Task: estimate the r2SCAN result for the (101̄0) surface of catangasite (CTGS).
Answer: γ_surf 1.03 J/m²

Task: estimate the r2SCAN with the RPA's correction result for Ni3Ge4 in C2/m.
Answer: RPA-corrected mean E_vac for a set of vacancies 1.18 eV

Q: What does r2SCAN give for trivanadium heptoxide in No. 139?
A: The elongation of the equilibrium crystal habit is 2.37, the degree of flatness of the equilibrium particle shape is 1, the percentage of total facet area from the dominant form in the equilibrium morphology is 81 %, the Wulff-shape surface energy Σγ_hkl A_hkl/ΣA_hkl is 0.48 J/m² and the E_form (5 nm NP) is -2.473 eV per atom.

Q: What does r2SCAN give for the (101̄7) surface of Fe₄Co₃ in No. 166?
A: The electron work function is 4.86 eV.

Q: What does r2SCAN give for the (0001) surface of Lu₃AlO₆ in No. 148?
A: The γ_surf is 1.67 J/m².

Q: What does HSE06 give for Al₂SeO₆ in No. 136?
A: The average volume per atom is 8.8 Å^3/atom.

Task: estimate the optB86b-vdW result for alpha-gallium germanium telluride.
Answer: density 5.31 g/cc and formation energy ΔEcp relative to the most competing phases 1 meV/atom
In the lab, GaGeTe (R-3m) shows a density of 5.46 g/cm³ (rhombohedral, calculated from lattice parameters, X-ray).

Task: estimate the r2SCAN+U result for the (010) surface of Fe₇(BP₄O₁₆)(PO₄)₄ in No. 1 (remark: may be polar).
Answer: γ_surf 0.76 J/m²

Q: What does HSE06 give for Zr8ON2 in C2/m?
A: The theoretical electronic band gap is 0.00 eV.

Q: What does r2SCAN give for the (041) surface of Cu₃Cd₂O₅ in No. 65 (remark: may be polar)?
A: The γ_surf is 0.75 J/m².

Task: estimate the r2SCAN result for Li60Ta11PO60 in C2/m.
Answer: heat of formation -2.50 eV per atom

Q: What does r2SCAN give for rock-salt manganese(II) oxide?
A: The heat of formation is -1.87 eV per atom.
Experimentally, it has a formation enthalpy of -385.2 kJ/mol (powder, tabulated thermochemical value).

Q: What does r2SCAN+rVV10 give for ordered Cd₀.₂₅Zn₀.₇₅Te in No. 215?
A: The net magnetic moment μ is 0.00 μB/atom.

Task: estimate the r2SCAN result for the (110) surface of ScPdAg₂ in No. 139.
Answer: electron work function 4.20 eV

Task: estimate the r2SCAN result for Fe₅GeB₂ in No. 140.
Answer: modulus of rigidity 114 GPa and Young's modulus (Y) 286 GPa

Q: What does r2SCAN give for the (101̄0) surface of TiNbN₂ in No. 194?
A: The γ_surf is 2.05 J/m².